Calculated properties

compound	space group	system	functional	remark	result	expt.
cubic TiIr2Ga	Fm-3m	in the MnIr2Ga lattice	MS-B86bl	-	DOS within ~0.2 eV of EF 1.218 states/eV per atom; Fermi-surface average of vF 1.889 10⁵ m/s	-
trigonal ZnHgTe2	P3m1	-	PBE0	-	average volume per atom 32.1 Å³/atom	-
cubic Ba2ZrPtO6	Fm-3m	-	GGA-PBEsol	-	static dielectric constant 20.4	-
chalcopyrite ZnSnAs2	I-42d	+1% biaxial strain in the (001) plane	HSE06 hybrid DFT	-	calculated direct band gap 0.550 eV; strain-induced change in total energy 1.441 meV atom⁻¹; average in-plane stress (σxx + σyy)/2 (tensile > 0) 0.904 GPa	unstrained ZnSnAs2 (I-42d): band gap = 0.7 eV (polycrystal, thermal gap from Arrhenius slope of high-temperature conductivity)
tetragonal K2InGaS4	I-4	-	HLE17	-	calculated direct band gap 2.885 eV	-
tetragonal CaWS4	I4_1/a	-	GGA-PBEsol	-	incompressibility 42 GPa	-
tetragonal KTlBr2	P4/mmm	-	DFT-LDA	-	alloy formation enthalpy from the Fm-3m parent compounds KBr and TlBr -7.234 meV atom⁻¹	-
tetragonal Ga2SiSe	I-42d	-	r2SCAN meta-GGA	-	length of lattice vector a 5.679 angstrom; unit-cell edge length c 11.48 angstrom; density ρ 4.421 g/cc; average nearest-neighbor distance ⟨dNN⟩ 2.428 angstrom; average distance between Si and its 4 nearest neighbours 2.384 angstrom	-
tetragonal MgZnSe2	P-4m2	P = 4 GPa	HSE06 hybrid DFT	-	calculated electronic band gap 3.16 eV	-
Sr2CuO2Cl	R-3m	-	PET-OMAD-S (machine-learned potential)	-	incompressibility 54 GPa	-
hexagonal Au2B	P6_3/mmc	-	PET-OMat-S (machine-learned potential)	-	average volume per atom 14.6 Å³/atom	-
YAlO3	R-3c	-	GGA-PBEsol	-	calculated direct band gap 5.096 eV	-
Gd2ScInO	P4/mmm	-	GGA-PBEsol	not the ground state	magnetization M 2.84 Bohr magnetons per atom	-
orthorhombic TaCr2N	Cmmm	-	MACE-MPA-0 (machine-learned potential)	-	enthalpy of formation -0.38 eV atom⁻¹	-
trigonal Pb2SnSTe2	P3m1	P = 3 GPa	DFT-LDA	-	average volume per atom 27.4 Å³/atom	-
triclinic In2AlGaS4	P1	-	HSE06 hybrid DFT	-	average volume per atom 26.4 Å³/atom	-